PBEsol gives Cu2NBr (C2) (lattice fixed to that of Cu2NCl) a mean density of states in a window of roughly ±0.2 eV centred on E_F of 0.448 states/eV per atom and an avg. Fermi velocity v_F of 4.404 10⁵ m/s. PBEsol predicts that CsTiF3 (Pm-3m) has a mean density of states in a window of roughly ±0.2 eV centred on E_F of 0.683 states/eV per atom, a spin polarisation near the Fermi level of 100 % and a highest spin magnetic moment among all atomic sites of 1.345 Bohr magnetons. r2SCAN+D3(BJ)-ATM predicts that InSbTe3 (C2/m) has a mean density of states in a window of roughly ±0.2 eV centred on E_F of 0.294 states/eV per atom. LDA gives Ru (Fm-3m) a mean density of states in a window of roughly ±0.2 eV centred on E_F of 1.040 states/eV per atom, an avg. Fermi velocity v_F of 7.067 10⁵ m/s, a VRH shear modulus G of 215.1 GPa, an isotropic Young's modulus in the Voigt–Reuss–Hill (VRH) scheme of 539.3 GPa, an elastic stiffness coefficient c11 of 551.8 GPa and an elastic stiffness coefficient c12 of 271.2 GPa. As measured, Ru (P63/mmc) has a Young's modulus of 410 GPa (polycrystal, as cast). As measured, Ru (hcp, P63/mmc) has a shear modulus of 173 GPa (298 K, annealed). PBEsol predicts that AuAgPb3 (C2) (-4.5% strain applied along the [001] axis) has a mean density of states in a window of roughly ±0.2 eV centred on E_F of 0.420 states/eV per atom and a uniaxial stress σ (positive in tension) of -0.239 GPa. PBE gives a sheet of TaPbPCl a mean density of states in a window of roughly ±0.2 eV centred on E_F of 0.314 states/eV per atom. PBEsol predicts that PtAuRuAl (Pmmm) (9 GPa) has a mean density of states in a window of roughly ±0.2 eV centred on E_F of 0.826 states/eV per atom and an avg. Fermi velocity v_F of 3.852 10⁵ m/s. PBEsol gives ordered Sn0.1Si0.9 (R3m) (lattice fixed to that of GeSi9) a mean density of states in a window of roughly ±0.2 eV centred on E_F of 0.087 states/eV per atom. LDA gives In2AlNAs2 (P3m1) (4.5 GPa) a mean density of states in a window of roughly ±0.2 eV centred on E_F of 0.170 states/eV per atom. rev-vdW-DF2 predicts that CaTaFe4 (F-43m) has a mean density of states in a window of roughly ±0.2 eV centred on E_F of 0.801 states/eV per atom, a spin polarisation near the Fermi level of 15.25 % and a highest spin magnetic moment among all atomic sites of 1.682 Bohr magnetons. PBE+rVV10L gives NiAs-type MoN (P63/mmc) a mean density of states in a window of roughly ±0.2 eV centred on E_F of 0.828 states/eV per atom. PBEsol predicts that Sr2MnFeO6 (P4/mmm) (+0.8% biaxial strain in the (100) plane) has a mean density of states in a window of roughly ±0.2 eV centred on E_F of 0.291 states/eV per atom, a spin polarisation near the Fermi level of 30.81 %, a highest spin magnetic moment among all atomic sites of 2.856 Bohr magnetons, an E_strain of 1.299 meV/atom and a mean in-plane stress (negative in compression) of 2.706 GPa. LDA gives GeSi4C5 (R3m) (at 2.5 GPa) a mean density of states in a window of roughly ±0.2 eV centred on E_F of 0.159 states/eV per atom. LDA gives TiAlN2 (P-4m2) (lattice fixed to that of GaAlN2) a mean density of states in a window of roughly ±0.2 eV centred on E_F of 0.540 states/eV per atom and an avg. Fermi velocity v_F of 3.187 10⁵ m/s. LDA gives Ti3Mn (Pm-3m) a mean density of states in a window of roughly ±0.2 eV centred on E_F of 1.764 states/eV per atom, an avg. Fermi velocity v_F of 2.832 10⁵ m/s, a spin polarisation near the Fermi level of -1.82 % and a highest spin magnetic moment among all atomic sites of 1.536 Bohr magnetons. rSCAN gives Sr2CoMoO6 (Fm-3m) (2 GPa) a mean density of states in a window of roughly ±0.2 eV centred on E_F of 0.390 states/eV per atom, a spin polarisation near the Fermi level of -100 % and a highest spin magnetic moment among all atomic sites of 2.742 Bohr magnetons. LAK predicts that Ta2Mo2CN3 (P4/mmm) (8 GPa) has a mean density of states in a window of roughly ±0.2 eV centred on E_F of 0.566 states/eV per atom. PBEsol predicts that AgCuAl2 (P4mm) has a mean density of states in a window of roughly ±0.2 eV centred on E_F of 0.370 states/eV per atom. AM05 predicts that Zr3Ag (Pm-3m) (-1.5% biaxial strain in the (001) plane) has a mean density of states in a window of roughly ±0.2 eV centred on E_F of 1.294 states/eV per atom, an avg. Fermi velocity v_F of 2.857 10⁵ m/s, an E_strain of 2.975 meV/atom and a mean in-plane stress (negative in compression) of -1.612 GPa. PBE gives Pb2BiTaO6 (P4/mmm) a mean density of states in a window of roughly ±0.2 eV centred on E_F of 0.194 states/eV per atom. r2SCAN gives a sheet of TiReS4 a mean density of states in a window of roughly ±0.2 eV centred on E_F of 0.258 states/eV per atom. WC gives PtNi (R-3m) (lattice fixed to that of PtCu) a mean density of states in a window of roughly ±0.2 eV centred on E_F of 1.587 states/eV per atom, an avg. Fermi velocity v_F of 3.124 10⁵ m/s, a spin polarisation near the Fermi level of -68.01 % and a highest spin magnetic moment among all atomic sites of 0.820 Bohr magnetons. Measurements on unstrained Ni0.5Pt0.5 (alloy, Fm-3m) find an ordered moment of 0.28 μB (for Ni, magnetic diffuse neutron scattering). PBEsol predicts that ZnGeAs2 (R3m) has a mean density of states in a window of roughly ±0.2 eV centred on E_F of 0.160 states/eV per atom, an avg. Fermi velocity v_F of 4.880 10⁵ m/s and a ΔE (vs. I-42d phase) of 59.02 meV/atom. PBE predicts that CoNiSi2 (Pmc21) (biaxially strained by +3% in the (010) plane, cell otherwise fixed) has a mean density of states in a window of roughly ±0.2 eV centred on E_F of 0.378 states/eV per atom and a mean in-plane stress (negative in compression) of 10.88 GPa.